We ran DFT (r2SCAN) on Ta$_{6}$W$_{5}$Mo in Immm and found that its lattice constant a is 4.565 Å, its lattice constant b is 6.452 Å, its lattice constant c is 13.65 Å, its density is 17.35 g/cm³ and its mean distance to the nearest neighbour is 2.787 Å. When rock-salt YTe in Fm-3m is calculated with PBEsol+SOC, the volume is 28.1 Å³ per atom. In the lab, YTe (Fm-3m) shows a volume of 28.30 Å³/atom (diffraction). We ran hybrid DFT (HSE06) on AuIF6 in Immm and found that its computed band gap is 1.58 eV. We ran HSE12s on Mo2Co3Si in P63/mmc (on the lattice of Mn2Co3Si) and found that its density of states within about 0.4 eV of the Fermi level is 0.504 states/eV per atom. When Sc$_{4}$Li$_{3}$Zn in P4/mmm (in the Sc$_{4}$Pd$_{3}$Zn lattice) is calculated with DFT (r2SCAN), the density of states within about 0.2 eV of the Fermi level is 1.087 states/eV per atom. We ran PBEsol+D3(BJ) on xenon (Xe) in P6$_{3}$/mmc (at 4 GPa) and found that its hole mass (harmonic mean over directions) is 0.780 m_e. We ran DFT (r2SCAN) on 6H-Ba$_{3}$SrTa$_{2}$O$_{9}$ (at 6 GPa) and found that its volume is 15.7 Å³ per atom. When Ba3SrTa2O9 (P63/m) at ambient pressure is measured, the volume is 16.35 Å³/atom (diffraction). When Pt$_{2}$CuGa in P4/mmm is calculated with DFT (r2SCAN), the lattice constant a is 3.966 Å, the lattice constant c is 3.549 Å, the density is 15.56 g/cm³ and the mean distance to the nearest neighbour is 2.661 Å.